Calculated properties

At the HISS+SOC level, hexagonal lanthanum fluoride selenide (LaSeF) [P6$_3$/mmc] shows a calculated smallest direct gap of 2.847 eV. In experiments on LaSeF (P63/mmc), the band gap is 2.81 eV (powder, diffuse reflectance).

According to DFT-LDA, K2Ag2ZrS4 [C222] (remark: doubtful: it includes the strain energy of another functional's geometry) has an energy of formation of -1.08 eV/atom.

According to HSE06 hybrid DFT, ferroelectric LiNbO3 [R3c] (+1.2% uniaxial strain along [0001]) has a calculated smallest direct gap of 5.101 eV. In the lab, unstrained LiNbO3 (R3c) shows a smallest direct gap of 3.9 eV (single crystal, 298 K, direct transition).

At the PET-OMat-S+D3(BJ) (machine-learned potential) level, monoclinic zirconium trisulfide (ZrS$_3$) [P2$_1$/m] (under uniaxial strain of -3% in the [010] direction) shows an energy relative to the unstrained cell of 7.896 meV/atom and a uniaxial stress, positive in tension of -4.254 GPa.

According to PET-MAD-S 1.6 (machine-learned potential), Ti3Al [P63/mmc] has an energy of formation of -0.32 eV/atom. Experiment gives it a formation enthalpy of -0.255 eV/atom (298 K).

At the PET-OMAD-S (machine-learned potential) level, monoclinic BiIn$_2$YSeS$_3$ [Pm] shows a shear modulus (Hill average) of 19.22 GPa, a Young's modulus (Hill average) of 49.66 GPa, a Poisson's ratio (Hill average) of 0.292, a longitudinal speed of sound in a polycrystal of 3.393 km/s, a transverse speed of sound in a polycrystal of 1.839 km/s and an elastic Debye temperature of 207.1 K.

According to HSE06 hybrid DFT, rhombohedral VB$_3$ [R$\bar{3}$m] has a volume of 8.2 Å³/atom.

At the HSE06 hybrid DFT level, orthorhombic Sn$_2$Si$_2$CGe$_3$ [Amm2] (under uniaxial strain of -3% in the [001] direction) shows an energy relative to the unstrained cell of 6.062 meV/atom and a uniaxial stress, positive in tension of -2.822 GPa.

According to GGA-PBEsol, trigonal ZnMg$_5$S$_2$Te$_4$ [P3m1] ((0001)-plane biaxial strain: +2.4%) has a volume of 29.5 Å³/atom.

At the vdW-DF2 level, O1-nickel dioxide (+1.6% [1$\bar{1}$00] uniaxial strain, lateral dimensions fixed) (remark: doubtful: it relaxed to a cell whose proportions differ from the given one's by over 8%) shows an energy relative to the unstrained cell of 2.315 meV/atom and a uniaxial stress, positive in tension of 4.688 GPa.

At the GGA-PBEsol level, cubic AgPd$_6$Pt [Fm$\bar{3}$m] shows a density of states within about 0.2 eV of the Fermi level of 1.501 states/eV per atom, a shear modulus (Hill average) of 59.92 GPa, a Young's modulus (Hill average) of 163.7 GPa, an elastic constant C11 of 249.8 GPa, an elastic constant C12 of 180.7 GPa and an elastic constant C44 of 86.68 GPa.

According to GGA-PBEsol, monoclinic Sn$_2$ZnPbSe$_4$ [C2/m] (cell parameters taken from PbCdSn$_2$Se$_4$) has a calculated band gap of 0.15 eV.

At the PET-OMAD-S (machine-learned potential) level, orthorhombic tantalum(V) oxide (Ta$_2$O$_5$) [Pmmn] (under uniaxial strain of +3% in the [010] direction) shows a volume of 13.9 Å³/atom. When unstrained Ta2O5 (Pmmm) is measured, the volume is 12.73 Å³/atom (diffraction).

According to GGA-PBEsol, CsLi2Sb [R-3m] has a density of 3.574 g/cm³, a mean distance to the nearest neighbour of 2.941 Å, a lattice constant a of 4.773 Å, a lattice constant c of 18.97 Å and a mean distance from the Sb site to its 6 nearest neighbours of 2.771 Å.

At the r2SCAN meta-GGA level, trigonal indium sesquioxide (In$_2$O$_3$) [P31c] shows a lowest optical phonon at the zone centre (negative if imaginary) of -68.62 cm⁻¹.

At the PET-OMat-S (machine-learned potential) level, tetragonal SnZrO$_4$ [I$\bar{4}$m2] ((001)-plane biaxial strain: +1.6%) shows a volume of 14.7 Å³/atom.

At the r2SCAN+SOC level, tetragonal ordered CaMgSn$_{0.25}$Ge$_{0.75}$ [I4mm] shows a volume of 24.6 Å³/atom.

At the EAM (force field) level, MgAg2Al2 [C2/m] (+1.2% biaxial strain in the (001) plane) (remark: doubtful: it relaxed to a cell whose proportions differ from the given one's by over 8%) shows a lowest optical phonon at the zone centre (negative if imaginary) of 14.11 cm⁻¹.

According to GGA-PBEsol, cubic InIrTaLi [F$\bar{4}$3m] has a hole mass (harmonic mean over directions) of 0.317 m_e, a shear modulus (Hill average) of 82.40 GPa, a Young's modulus (Hill average) of 214.4 GPa, an elastic constant C11 of 247.9 GPa and an elastic constant C12 of 145.1 GPa.

At the RS-DDH level, triclinic ordered CsBeBr$_{1.5}$Cl$_{1.5}$ [P1] shows a calculated band gap of 8.02 eV.

At the MACE-MPA-0 (machine-learned potential) level, PdCuSi2 [P4/mmm] shows a volume of 13.5 Å³/atom.

At the GGA-PBEsol level, orthorhombic AgCu$_3$K$_4$ [Pmm2] shows an energy of formation of 0.35 eV/atom.

According to r2SCAN+D3(BJ), trigonal Zn$_4$CdMgTe$_6$ [P3m1] has a volume of 29.9 Å³/atom.

According to SCAN+rVV10, orthorhombic CoLuC$_2$ [Amm2] (applied [001]–[010] shear of +2.25%) (remark: doubtful) has a mean Fermi velocity of 2.577 10⁵ m/s.